First-principles data

| formula | symmetry | system | measured | method | result |
|---|---|---|---|---|---|
| W2TiTa | P4/mmm, no. 123 | - | - | DFT (PBEsol) | ρ 15.42 g/cm3; mean distance to the closest neighbouring atom 2.753 Å; lattice parameter a 4.497 Å; unit cell dimension c 3.176 Å; average nearest-neighbor distance at the 8-coordinate Ti site 2.753 Å |
| zinc-blende ZnSe | F-43m, no. 216 | ε_[001] = -0.8%, uniaxial | unstrained ZnSe (F-43m): band gap 2.82 eV | DFT (PBEsol) | calculated smallest valence-to-conduction band gap at the same k-point 1.236 eV |
| zinc-blende AlP | - | - | smallest direct gap 3.63 eV (zincblende, 4 K, optical) | DFT (LDA) | calculated smallest valence-to-conduction band gap at the same k-point 3.039 eV |
| YNaS2 | R-3m, no. 166 | - | - | DFT (PBEsol) | polycrystalline shear modulus in the Voigt-Reuss-Hill approximation 31.86 GPa; modulus of elasticity (Hill average) 78.56 GPa; stiffness matrix element C11 111.5 GPa; stiffness matrix element C12 29.33 GPa; stiffness matrix element C13 25.53 GPa |